PBEsol+DMFT run on Co3Al3Si (space group R-3m), neutral Si interstitial, 28-atom cell finished: largest lasting moment of a d shell in the paramagnet = 0.220 μB, largest instantaneous moment of a d shell = 1.331 μB
evGW@r²SCAN run on MgTaVO6 (space group Cm, monoclinic) finished: calculated band gap = 5.54 eV
mBEEF run on Cu4Al3 (space group R-3), neutral Cu-on-Al antisite, 28-atom cell finished: density of states within about 0.4 eV of the Fermi level = 0.181 states/eV per atom
r²SCAN run on 4H-elemental silver finished: density of states within about 0.4 eV of the Fermi level = 0.267 states/eV per atom
PBEsol run on AlInV2O8 (space group C2/m, monoclinic) finished: volume = 12.1 Å³ per atom
HSE06 run on MgVO3 (space group Cmcm, orthorhombic), substitutional Al on the Mg site, 1 of 6 replaced (remark: doubtful) finished: calculated widest gap near the Fermi level = 1.765 eV
HISS run on Mo5S7SeTe2 (space group Cm, monoclinic), two-dimensional crystal, 2 ML (remark: doubtful) finished: ionization energy = 5.91 eV
PBEsol run on HgZnS2, (11-20)-oriented slab, approximately 8 Å thick, indexed in the unit cell of the ordered structure finished: electron affinity = 4.47 eV
HSE06 run on Pd2Au6Al (space group C2/m, monoclinic), (100) facet, film 21.1 angstroms in thickness finished: density of states within about 0.2 eV of the Fermi level = 0.257 states/eV per atom
PBEsol run on Mo6CoAg (space group Pm-3), In substituting for Ag, 1 in 4 (remark: doubtful) finished: net spin moment of the cell = 4.436 μB
r²SCAN run on Ca3Ag2Zn (space group Cmmm, orthorhombic), neutral Ag vacancy, pure-element reservoirs, 24-atom supercell finished: formation energy = 0.72 eV
vdW-DF-C09 run on kagome-staircase nickel orthovanadate finished: calculated widest gap near the Fermi level = 0.461 eV, calculated gap between filled and empty levels = 0.461 eV; vs experiment: band gap = 2.35 eV (Kagome staircase, commensurate antiferromagnetic state, single crystal, 1.6 K, optical absorption)